Calculated properties

Formula, Space group, Case, measured, Theory, Remark, Result
tetragonal Cu6PNbS8, #115, -, -, r²SCAN, -, theoretical E_g^dir 1.569 eV
MoPd4, I4/m, -, -, LDA, -, density of electronic states g(E) within roughly 0.2 eV on either side of the Fermi level 0.834 states/eV per atom
trigonal PbNi3CoGe, #156, -, -, PBEsol, -, mass density 10.83 g cm⁻³; mean nearest-neighbor separation 2.394 Å; lattice parameter a 4.005 Å; unit-cell edge length c 5.683 Å; mean distance between the lead site and the 11 closest atoms 2.764 Å
orthorhombic SnPbO2, #59, -, -, mBEEF, doubtful: it includes the strain energy of another functional's geometry, formation enthalpy -1.1 eV atom⁻¹
orthorhombic SnAg2Rb2Se4, #21, -, -, r²SCAN, -, photon energy at which the absorption coefficient reaches 10 μm⁻¹ 2.888 eV; reflectance (589 nm) 19.74 %; real refractive index (589 nm) 2.559; Im(ñ) at 589 nm 0.292; real refractive index (193 nm) 2.059; Im(ñ) at 193 nm 1.544
hexagonal AgLiC2, #187, -, -, PBEsol, -, V/N 16 Å3/atom
monoclinic SnHf4SSe9, #8, -, -, rev-vdW-DF2, doubtful: the gap is so narrow that the bands may be crossed or inverted, theoretical E_g^dir 0.635 eV
Al4PAsSb2, Cm, "+3% uniaxial strain along [001], other dimensions held", -, mBJ, -, theoretical E_g^dir 1.574 eV
tetragonal NiCo6Ru, #123, -, -, PBEsol, -, magnetic moment per atom 1.0 μB/atom
tetragonal Sn2Ag6Sr, #123, -, -, r²SCAN, -, formation enthalpy -0.2 eV atom⁻¹
orthorhombic strontium metaborate (SrB2O4), #66, on the lattice of CaB2O4, -, SCAN, -, theoretical E_g^dir 6.273 eV
tetragonal Ni5Pd4Fe4, #87, -, -, PET-OMat-S (machine-learned potential), -, elastic stiffness constant C44 99.61 GPa; Poisson's ratio (Voigt–Reuss–Hill average) 0.337; aggregate compressional wave velocity V_P 5.145 km/s; shear sound speed (polycrystalline) 2.549 km/s; Debye temperature from elastic constants 365.3 K
Ti2CoNiSi2, R3m, -, -, vdW-DF-cx, -, theoretical E_gap 0.0 eV
rhombohedral Zn2MgBa, #160, -2% uniaxial strain along [0001], -, r2SCAN+SOC, -, V/N 27 Å3/atom
rhombohedral GeSi7C2, #160, -, -, SevenNet-0 (machine-learned potential), -, lowest optical phonon frequency at Γ (imaginary shown as negative) 74.47 cm⁻¹
trigonal Ti2HfSSe5, #156, -, -, vdW-DF-cx, -, density of electronic states g(E) within roughly 0.2 eV on either side of the Fermi level 0.225 states/eV per atom
rhombohedral BeNaKGeBr6, #146, -, -, PET-MAD-S 1.6+D3(BJ) (machine-learned potential), -, formation enthalpy -1.4 eV atom⁻¹
tetragonal Al3In5Ba2, #115, +0.75% biaxial strain in the (001) plane, -, r²SCAN, doubtful, density of electronic states g(E) within roughly 0.2 eV on either side of the Fermi level 0.295 states/eV per atom
Ti3TaC3, Cmcm, "+1.6% biaxial strain in the (010) plane, other dimensions held", -, r²SCAN, -, density of electronic states g(E) within roughly 0.4 eV on either side of the Fermi level 0.362 states/eV per atom; avg. in-plane stress (+ = tension) 8.480 GPa
monoclinic Al7Fe2Mn2, #12, -, -, PET-OMat-S (machine-learned potential), -, bulk modulus K 125 GPa
Li2ZnGeS4, I-42m, -, -, r²SCAN, doubtful, conduction-band effective mass 0.42 m_0
triclinic AlPdAg5, #1, at 12 GPa, -, r²SCAN, -, density of electronic states g(E) within roughly 0.2 eV on either side of the Fermi level 0.277 states/eV per atom
orthorhombic TlU2Se6, #71, -, -, HSE06, -, magnetic moment per atom 0.5 μB/atom
SrSiF6, R-3, -, -, PBEsol, -, mass density 3.163 g cm⁻³; mean nearest-neighbor separation 1.787 Å; lattice parameter a 5.428 Å; unit-cell edge length c 14.18 Å; mean distance between the silicon site and the 6 closest atoms 1.698 Å
rhombohedral GaCuSi2O6, #146, -1% biaxial strain in the (0001) plane, -, HSE06, -, (0001) out-of-plane strain 0.660 %
cubic BiInCs2Br6, #225, +2% biaxial strain in the (001) plane, -, HSE06, -, mass density 4.060 g cm⁻³; mean nearest-neighbor separation 3.164 Å; smallest first-neighbour distance of bismuth 2.852 Å; first-shell Bi bond distance (max.) 2.878 Å; (001) out-of-plane strain -0.457 %
tetragonal MoZr4N4, #87, +0.75% biaxial strain in the (001) plane, -, r²SCAN, -, (001) out-of-plane strain -0.275 %
tetragonal yttrium orthoniobate (YNbO4), #115, -, "YNbO4 (monoclinic fergusonite, C2/c): band gap = 4.55 eV (powder, UV-vis diffuse reflectance)", HSE06, -, theoretical E_g^dir 3.470 eV
SrCaNI, P-3m1, P3m1 order with 50% unlike pairs, -, r²SCAN, -, energy per atom referenced to the P63mc atomic arrangement 0.392 meV/atom
monoclinic NiCo2TiSi4, #6, -, -, PBEsol, -, lattice parameter a 5.604 Å; b lattice parameter 2.858 Å; unit-cell edge length c 6.158 Å; mass density 5.674 g cm⁻³; mean nearest-neighbor separation 2.323 Å; interaxial angle β in the conventional cell 91.80 degrees
orthorhombic AgIr2La2, #65, -, -, PBEsol, -, formation enthalpy -0.5 eV atom⁻¹
monoclinic Fe2Y4Cd3, #10, spins alternating (010) planes, -, HSE06, doubtful: it includes the strain energy of another functional's geometry, energy difference E − E(FM start) 228.2 meV per Fe atom